DFT results

Zr4CN2 [I-4m2]
functional: rev-vdW-DF2
calculated E$_g$: 0.00 eV

Mg$_2$YSi$_2$ [I4/mmm, No. 139]
functional: HSE06 hybrid DFT
calculated E$_g$: 0.00 eV

ScTlCu2O4 [P-6m2], 2 + 2 superlattice
functional: MACE-MPA-0 (machine-learned potential)
cell volume per atom: 14.4 Å³ per atom

CuAu-type copper indium sulfide
functional: r2SCAN meta-GGA
cell volume per atom: 21.2 Å³ per atom
experiment: CuInS2 (I-42d): volume = 21.20 Å³/atom (diffraction)

CdHgC$_2$N$_4$ [P-3m1, No. 164], 3 + 3 superlattice
functional: DFT-LDA
remark: doubtful: it includes the strain energy of another functional's geometry
ΔE$_f$: 0.14 eV/atom

MnCoNi$_2$ [P4/mmm, No. 123]
functional: DFT-LDA
magnetic moment: 0.94 μB/atom

Nb$_3$TaTiMo$_2$ [R3m, No. 160], 1 + 1 superlattice
functional: BEEF-vdW
N(E) within ~0.4 eV of E$_F$: 1.143 states/eV per atom

ZrTiPt2Ni2Cd2 [P-4m2], 2 + 2 superlattice
functional: DFT (PBEsol)
ΔE$_f$: -0.46 eV/atom

ZnCdGa$_2$O$_5$ [R3m, No. 160], 2 + 2 superlattice
functional: MACE-MPA-0 (machine-learned potential)
cell volume per atom: 12.2 Å³ per atom

ZrMnGaC [P-6m2, No. 187]
functional: DFT (PBEsol)
cell volume per atom: 13.5 Å³ per atom

VSe$_2$H, freestanding sheet, two layers, turned 180°, Se over H
functional: rVV10
conduction band minimum below the vacuum level: 4.57 eV

Fe2Co2Ni3Pd3 [Pc], 2 + 2 superlattice
functional: DFT (PBEsol)
cell volume per atom: 12.0 Å³ per atom

Mo3WTe2S2Se4 [Pm], 2 + 2 superlattice
functional: DFT-LDA
remark: doubtful: it includes the strain energy of another functional's geometry
ΔE$_f$: -0.66 eV/atom

Co$_2$AgSn [P4/mmm, No. 123]
functional: MACE-MPA-0 (machine-learned potential)
G$_{Hill}$: 31.81 GPa
Hill-averaged Young's modulus: 86.96 GPa
C$_{11}$: 184.2 GPa
C$_{12}$: 59.86 GPa
C$_{13}$: 110.9 GPa
C$_{33}$: 106.1 GPa

BaPtInGe2 [I4mm]
functional: PET-MAD-S 1.6 (machine-learned potential)
ΔE$_f$: -0.66 eV/atom

BaLa2Co [R3m]
functional: DFT (PBEsol)
ΔE$_f$: -0.03 eV/atom

WRu2In [Fm-3m]
functional: HSE06 hybrid DFT
N(E) within ~0.4 eV of E$_F$: 1.037 states/eV per atom

SnHgSe$_2$, freestanding sheet, two layers, turned 180°, Se over Sn
functional: r2SCAN+D3(BJ)
bilayer binding energy: 0.280 J/m^2

ZrCuSiAs-type LaZnAsO
functional: DFT (PBEsol)
median ħω of optical transitions: 3.802 eV

AlB2-type lutetium diboride [P6/mmm, No. 191]
functional: HSE12s
N(E) within ~0.4 eV of E$_F$: 0.224 states/eV per atom
G$_{Hill}$: 188.7 GPa
Hill-averaged Young's modulus: 421.9 GPa
C$_{11}$: 454.7 GPa
C$_{12}$: 50.60 GPa
C$_{13}$: 67.75 GPa

SrH$_2$S$_2$, freestanding sheet, two layers, turned 180°, H over H
functional: HSE12s
calculated E$_g$: 4.78 eV

Li$_2$SiS$_3$ [Cc, No. 9]
functional: SevenNet-0 (machine-learned potential)
G$_{Hill}$: 12.04 GPa
Hill-averaged Young's modulus: 31.60 GPa
ω$_{max}$(Γ) of the simulation cell: 550.1 cm-1
ν (Hill average): 0.313
isotropic aggregate V$_P$: 4.822 km s⁻¹
S-wave velocity of the polycrystalline material: 2.518 km s⁻¹

Mg2Ga2S5, sheet
functional: r2SCAN+D3(BJ)
conduction band minimum below the vacuum level: 3.74 eV

δ-AuSn
functional: r2SCAN+D3(BJ)-ATM
cell volume per atom: 22.7 Å³ per atom
experiment: volume = 22.35 Å³/atom (diffraction)

cubic strontium germanate
functional: DFT (PBEsol)
N(E) within ~0.4 eV of E$_F$: 0.175 states/eV per atom

lithium borocarbide [P6$_3$/mmc, No. 194]
functional: DFT (PBEsol)
cell volume per atom: 7.5 Å³ per atom

SrNiPtGe [P2/c, No. 13], 2 + 2 superlattice
functional: AM05
remark: doubtful: it includes the strain energy of another functional's geometry
ΔE$_f$: -0.52 eV/atom

TaRuCoAl [F-43m]
functional: PBEsol+DMFT
largest paramagnetic-state d-shell local moment at long times: 0.537 μB
max. instantaneous d moment: 1.472 μB
QP mass enhancement: 1.713

B$_4$SbAsP$_2$ [Pm, No. 6], 2 + 2 superlattice
functional: r2SCAN meta-GGA
cell volume per atom: 13.6 Å³ per atom

NbCrB$_3$ [C2/m, No. 12], 2 + 2 superlattice
functional: SevenNet-l3i5 (machine-learned potential)
cell volume per atom: 9.1 Å³ per atom

TaPt$_3$ [P-6m2, No. 187]
functional: HISS
cell volume per atom: 15.7 Å³ per atom
experiment: TaPt3 (Pmmn): volume = 15.39 Å³/atom (diffraction)

YSiGe [P6/mmm, No. 191], 1 + 1 superlattice
functional: r2SCAN+D3(BJ)+SOC
cell volume per atom: 20.0 Å³ per atom